First-principles data

Crystal & Symmetry & System & Method & Result & measured \\
\hline
tetragonal RuCs$_{2}$Cl$_{2}$Br$_{4}$ & I4/mmm & neutral $\mathrm{H_{i}}$, 36-atom host supercell & r2SCAN & near-Fermi-level density of states (DOS, window half-width ≈ 0.4 eV) 0.324 states/eV per atom; spin polarisation near the Fermi level -94.25 %; net magnetic moment of the simulation cell (spin only) 7 Bohr magnetons; maximum spin magnetic moment on a single atom 1.505 Bohr magnetons & - \\
ferrite (iron) & - & - & MS2 & near-Fermi-level density of states (DOS, window half-width ≈ 0.4 eV) 0.832 states/eV per atom; spin polarisation near the Fermi level 35.13 %; maximum spin magnetic moment on a single atom 1.990 Bohr magnetons & ordered moment 2.2 μB (for Fe, neutron scattering) \\
orthorhombic WUC$_{2}$ & Pnma & $\mathrm{Re_{W}}$, with 12.5% rhenium & r2SCAN & near-Fermi-level density of states (DOS, window half-width ≈ 0.4 eV) 0.978 states/eV per atom & - \\
A15 PtV$_{3}$ & Pm-3n & $\mathrm{Al_{Pt}}$, with 25% aluminum & LDA & near-Fermi-level density of states (DOS, window half-width ≈ 0.4 eV) 1.040 states/eV per atom & - \\
monoclinic Ta$_{5}$Zr$_{3}$C$_{8}$ & Cm & neutral $\mathrm{V_{Zr}}$ (site 3 of 3), 48-atom host supercell & rMS-RPBEl & near-Fermi-level density of states (DOS, window half-width ≈ 0.4 eV) 0.270 states/eV per atom & - \\
CaAg6In6 & C2/m & neutral C interstitial, 26-atom cell & LDA & near-Fermi-level density of states (DOS, window half-width ≈ 0.4 eV) 0.330 states/eV per atom & - \\
monoclinic NbZr$_{5}$Hf$_{2}$N$_{8}$ & P2/m & neutral $\mathrm{V_{N}}$ (next to 2 Hf and 4 Zr), 32-atom host supercell & BEEF-vdW & near-Fermi-level density of states (DOS, window half-width ≈ 0.4 eV) 0.344 states/eV per atom & - \\
rhombohedral Al$_{2}$Ga$_{2}$Rh$_{3}$ & R-3m & - & r2SCAN+SOC & near-Fermi-level density of states (DOS, window half-width ≈ 0.4 eV) 0.395 states/eV per atom & - \\